Within LDA, SnCaTe₂ (space group No. 166) is found to have a theoretical lowest direct bandgap of 1.102 eV. Within HSE06, ordered Sc₀.₅In₀.₂₅Ga₀.₂₅N (space group No. 38) (-1.2% uniaxial strain along [100]) is found to have a theoretical lowest direct bandgap of 3.130 eV. Bi₂Se₂Te (space group No. 71) was studied in HSE12, where its theoretical lowest direct bandgap equals 1.053 eV. In the lab, Bi2Se2Te (alloy, R-3m) shows a band gap of 0.25 eV (ARPES at 10-80 K). Within PBEsol, cubic dicalcium stannide (space group No. 225) (-2% uniaxial strain along [001]) is found to have a theoretical lowest direct bandgap of 0.575 eV. In the lab, unstrained Ca2Sn (Pnma) shows a band gap of 0.9 eV (298 K, from conductivity slope or optical absorption edge, not stated which). ScRbTe₂ (space group No. 166) was studied in WC, where its theoretical lowest direct bandgap equals 1.299 eV. Within PBEsol, Fe₂CaBa₃O₉ (space group No. 164) is found to have a theoretical lowest direct bandgap of 0.846 eV. Within HLE17, BaSr₂BN₃ (space group No. 123) is found to have a theoretical lowest direct bandgap of 0.994 eV. CaMg2In2N4 (space group Cm) was studied in HSE06, where its theoretical lowest direct bandgap equals 1.653 eV. GaAl₂B₂P₅ (space group No. 8) (+4.5% uniaxial strain along [010], other dimensions held) was studied in PBEsol, where its theoretical lowest direct bandgap equals 0.649 eV. Within HSE06+D3(BJ), Ga₂Se₂S (space group No. 8) (-1.5% biaxial strain in the (100) plane) is found to have a theoretical lowest direct bandgap of 2.108 eV, a strain-induced change in total energy of 4.867 meV/atom and a mean in-plane stress σ∥ (positive = tensile) of -2.514 GPa. ordered Al₀.₅In₀.₅Te₀.₅S₂.₅ (space group No. 1) (on the lattice of InGaTeS5) was studied in r2SCAN, where its theoretical lowest direct bandgap equals 2.382 eV. InAuTe₂ (space group No. 1) (-0.8% biaxial strain in the (001) plane) was studied in PBEsol, where its theoretical lowest direct bandgap equals 0.724 eV. Bi₂Ag₂O₂SSe (space group No. 99) was studied in LDA+U, where its theoretical lowest direct bandgap equals 0.537 eV. zinc peroxide (space group No. 205) (+0.5% biaxial strain in the (110) plane) was studied in mTASK, where its theoretical lowest direct bandgap equals 4.041 eV. Ba2YAlO5 (space group Imma) (on the lattice of Ba2InAlO5) was studied in SCAN0, where its theoretical lowest direct bandgap equals 5.594 eV. Al3BP3As (space group Pmm2) was studied in HSE06, where its theoretical lowest direct bandgap equals 1.490 eV. Within SOGGA, BSF (space group P3m1) (on the lattice of BSeF) is found to have a theoretical lowest direct bandgap of 3.893 eV. Within PBEsol+SOC, ordered Ga₀.₂Al₀.₈As₀.₈Sb₀.₂ (space group No. 119) is found to have a theoretical lowest direct bandgap of 0.679 eV. Within GW (G₀W₀@HSE06), calcium telluride (space group No. 216) (at 1.5 GPa) is found to have a theoretical lowest direct bandgap of 4.930 eV. Within HSE06, ReAlGe (space group P4/nmm) is found to have a theoretical lowest direct bandgap of 1.478 eV. ZrBaAs₂O₈ (space group No. 147) was studied in HSE06, where its theoretical lowest direct bandgap equals 5.962 eV. Within mBJ, ordered Mg₀.₅Cd₀.₅Se₀.₂₅Te₀.₇₅ (space group No. 42) is found to have a theoretical lowest direct bandgap of 2.384 eV. Within B3LYP+SOC, ordered Ge₀.₇₅Si₀.₂₅O₂ (space group No. 71) (on the lattice of Sn3SiO8) is found to have a theoretical lowest direct bandgap of 1.802 eV. silver thiophosphate (space group No. 31) was studied in r2SCAN, where its theoretical lowest direct bandgap equals 1.523 eV. Measurements on it find a band gap of 2.43 eV (powder, diffuse reflectance). Sc₂GeSb₂Te₇ (space group No. 164) (+1% biaxial strain in the (0001) plane) was studied in HSE06, where its theoretical lowest direct bandgap equals 0.830 eV. Cd4S2SeTe (space group P-4m2) was studied in PBEsol+D3(BJ), where its theoretical lowest direct bandgap equals 0.381 eV. Within HSE06, Na₂GeN₂ (space group No. 139) (+1.5% biaxial strain in the (100) plane, other dimensions held) is found to have a theoretical lowest direct bandgap of 1.577 eV, a strain-induced change in total energy of 2.871 meV/atom and a mean in-plane stress σ∥ (positive = tensile) of 1.783 GPa. Within HISS, ordered Mg₀.₇₅Hg₀.₂₅S (space group No. 65) is found to have a theoretical lowest direct bandgap of 1.589 eV. Within HSE06, ordered In₀.₅Al₀.₂₅Ga₀.₂₅P₀.₅Sb₀.₅ (space group No. 8) is found to have a theoretical lowest direct bandgap of 1.007 eV. Within HSE06, half-Heusler IrNbGe (-1.5% uniaxial strain along [111]) is found to have a theoretical lowest direct bandgap of 1.923 eV. Within PBEsol+D3(BJ), Al₂CuAgS₄ (space group No. 121) (on the lattice of AgCuAl2Se4) is found to have a theoretical lowest direct bandgap of 0.713 eV. MgSr₂Sb₂ (space group No. 36) was studied in DD-r²SCANH, where its theoretical lowest direct bandgap equals 1.967 eV.